Calculated properties

| Compound | Space group | System | Theory | Atomic volume [A^3/atom] | measured |
|---|---|---|---|---|---|
| Sr2Ag8ZnHg | P-6m2, No. 187 | - | PET-MAD-S 1.6 (machine-learned potential) | 22 | - |
| CdAg | I41/amd, No. 141 | - | PBEsol+D3(BJ) | 17 | CdAg (Pm-3m): volume = 18.46 Å³/atom (diffraction) |
| Cd4SSe3 | P-4m2, No. 115 | - | Stillinger-Weber (force field) | 27 | - |
| Ti2SeO | P-62m, No. 189 | - | HSE06 hybrid DFT | 13 | - |
| Al3BN2P2 | P-4m2, No. 115 | +1.6% biaxial strain parallel to (001) | optB88-vdW | 13 | - |
| SnGe3Si6 | R3m | +2.4% biaxial strain in the (0001) plane | r2SCAN+SOC | 23 | - |
| AuCuGaAl | Cmme, No. 67 | - | DFT (PBEsol) | 15 | - |
| MgCd2ZnSO3 | Pm | - | r2SCAN meta-GGA | 16 | - |
| GaAl2P2As | Imm2, No. 44 | - | r2SCAN meta-GGA | 21 | - |
| zinc-blende GaSb | F-43m | - | AFQMC | 28 | - |
| TaMo8 | I4/mmm, No. 139 | pressurized to 1.5 GPa | MACE-MPA-0 (machine-learned potential) | 16 | - |
| Mg2InBi | P4/mmm | - | r2SCAN+D3(BJ)-ATM | 24 | - |
| TaGaF6 | Fm-3m, No. 225 | - | r2SCANh | 23 | - |
| SrIn2P2 | R-3m | - | DFT-LDA | 25 | SrIn2P2 (P63/mmc): volume = 25.86 Å³/atom (90 K, diffraction) |
| TiAu2 | I4/mmm, No. 139 | - | PET-OMat-S (machine-learned potential) | 17 | volume = 16.74 Å³/atom (diffraction) |
| CrFeCoPb | F-43m | - | DFT-LDA | 13 | - |